Computed values

Formula & Space group & Theory & Remark & Formation energy [eV per atom] & experiment \\
\hline
Pt$_3$SSe$_5$ & #146 & r2SCAN+D3(BJ) & - & -0.45 & - \\
tetragonal Ag2BeI4 & No. 121 & r2SCAN & - & -0.60 & - \\
CoPdAu$_2$In & #156 & PBEsol & not the ground state & 0.07 & - \\
CdZrNi$_2$ & #123 & PBEsol & - & -0.24 & - \\
NaC$_2$S$_2$ & #12 & AM05 & - & -0.02 & - \\
In$_4$P$_2$NSb & #25 & HSE06 & - & -0.07 & - \\
Sc2Ge & P4/nmm & r2SCAN+rVV10 & - & -0.80 & - \\
AgY$_4$Ga$_3$ & #123 & AM05 & doubtful: it includes the strain energy of another functional's geometry & -0.57 & - \\
Be6ZnS2Se5 & R3m & HSE06 & - & -0.95 & - \\
Pd$_4$Ag$_3$ & #139 & PBEsol & - & -0.03 & - \\
Ga4TeSeS2 & R3m & r2SCAN+D3(BJ) & - & -0.64 & - \\
In5P2As3 & I-4m2 & PBEsol & - & -0.20 & - \\
MoCo$_3$ & #221 & OFR2 & - & 0.00 & MoCo3 (P63/mmc): formation enthalpy -21.2 kJ/mol (298 K, solid-electrolyte emf data) \\
In$_2$MnZnF$_6$ & #225 & r2SCAN & - & -2.33 & - \\
La$_2$Cu$_2$GeSi & #99 & PET-MAD-S 1.6 (machine-learned potential) & - & -0.64 & - \\
AuInSn & #186 & PET-OMat-S (machine-learned potential) & - & -0.15 & - \\